Calculated properties

Compound, Symmetry, Case, experiment, Functional, Remark, Result
Sc2CF2, R-3m, "two-dimensional (2D) nanosheet, number of layers: 1", -, r²SCAN+D3(BJ), -, theoretical minimum direct band gap 1.741 eV
Sn2GeS2Se4, C2/m, "sheet, 1 layer", -, HSE06+D3, -, energy of cleavage 0.2 J m⁻²
beta-cristobalite silica, I-42d, -, "SiO2 (cristobalite): formation enthalpy = -3.142 eV/atom (298 K, marked uncertain)", AM05, doubtful: it includes the strain energy of another functional's geometry, formation energy per atom -2.8 eV per atom
nickel metasilicate (NiSiO3), C2/c, "neutral v(Ni) (4-fold site), 40 atoms per supercell", -, DFT (r2SCAN), -, maximum local spin moment 1.937 μB
FeAs4, C2/m, "S substituting for As (next to 3 As and 1 Fe), 1 in 24", -, DFT (PBEsol), -, density of states within about 0.4 eV of the Fermi energy 0.282 states/eV per atom
Nb2WSi3C6, P3m1, -, -, r²SCAN+SOC, -, density of states within about 0.4 eV of the Fermi energy 0.263 states/eV per atom
Ag-Cu compound Ag3Cu2, R-3m, -, -, DFT (PBEsol), -, density of states within about 0.4 eV of the Fermi energy 0.288 states/eV per atom
sodium copper chromium telluride (Na2Cu2CrTe4), C2/m, "(010) facet, d_slab = 4.0 Å", -, DFT (r2SCAN), -, density of states within about 0.2 eV of the Fermi energy 0.314 states/eV per atom; spin polarisation near the Fermi level 85.57 %; maximum local spin moment 3.146 μB
tantalum niobium phosphide (TaNbP2), Pc, "Si(P) (next to 1 Nb and 5 Ta), substituted fraction x = 1/16", -, DFT (r2SCAN), -, substitutional energy 1.8 eV
Mg-Nb-Os-Ga compound MgNbOsGa, F-43m, "(110) facet, d_slab = 11.0 Å", -, MACE-MPA-0 (machine-learned potential), -, specific surface energy 1.6 J m⁻²
beta-Mn-type Mo3Al2C, -, "Zr(Mo), substituted fraction x = 1/12", -, MS0, doubtful: it includes the strain energy of another functional's geometry, substitutional energy -1.1 eV
strontium zinc oxide (SrZnO2), R-3m, "S(O), substituted fraction x = 1/14", "SrZnO2 (Pnma): band gap = 3.95 eV (nanostructure, optical absorption edge)", DSH, -, theoretical largest Eg near the Fermi energy 4.893 eV; theoretical energy of the lowest unoccupied state relative to the highest occupied state 4.893 eV
TiMoSeTe3, P-1, "neutral Cu(i), 24 atoms per supercell", -, DFT (r2SCAN), "doubtful: the average over energy may be far from the value at the Fermi level itself, and can even change the other way", density of states within about 0.4 eV of the Fermi energy 0.478 states/eV per atom
Pb7S3Se3Te, Cm, "neutral Se vacancy (site 2 of 3), 42-atom cell", -, hybrid DFT (HSE06), -, "avg. 1NN radial relaxation around the defect (+ outward, − inward) -0.120 Å; displacement d_max of the most displaced host atom 0.368 Å"
lanthanum palladium germanide (LaPdGe2), Cmcm, "(001) facet, d_slab = 8.8 Å", -, hybrid DFT (HSE06), -, density of states within about 0.2 eV of the Fermi energy 0.335 states/eV per atom
Hf-Ti-Cu compound HfTiCu3, P4/nmm, -, -, DFT (PBEsol), -, V/N 14 Å³ per atom
Mn5Si3-type Zr5Si3, P63/mcm, "Ca substituting for Zr (15-fold site), 1 in 20", -, PET-MAD-S 1.6 (machine-learned potential), -, substitutional energy 1.5 eV
Fe-Ni compound Fe2Ni, Cmcm, -, -, PET-OMat-S (machine-learned potential), without LO-TO splitting, highest optical phonon frequency at Γ 294 cm⁻¹
AcHBrI, R3m, "Se substituting for Br, 1 in 7", -, rev-vdW-DF2, -, theoretical largest Eg near the Fermi energy 3.293 eV; theoretical energy of the lowest unoccupied state relative to the highest occupied state 0.062 eV
yttrium gold oxide (YAuO2), P63/mmc, "(10-10) facet, d_slab = 6.1 Å", -, DFT (LDA), -, ionization potential (IP) 5.8 eV
Zr-Zn compound Zr2Zn3, P4/mbm, "(100) facet, d_slab = 12.9 Å", -, r²SCAN+D3(BJ)-ATM, -, electron work function 3.3 eV
aluminum gallium carbide (Al3Ga5C6), Pm, -, -, HLE16, -, theoretical electronic band gap 1.0 eV
L12 Ni3Fe, Pm-3m, "Pt(Ni), substituted fraction x = 1/24", -, BEEF-vdW, doubtful: it includes the strain energy of another functional's geometry, substitutional energy -0.2 eV
L10 NbIr, -, "Sc(Nb), substituted fraction x = 1/16", -, MACE-MPA-0 (machine-learned potential), -, substitutional energy -0.3 eV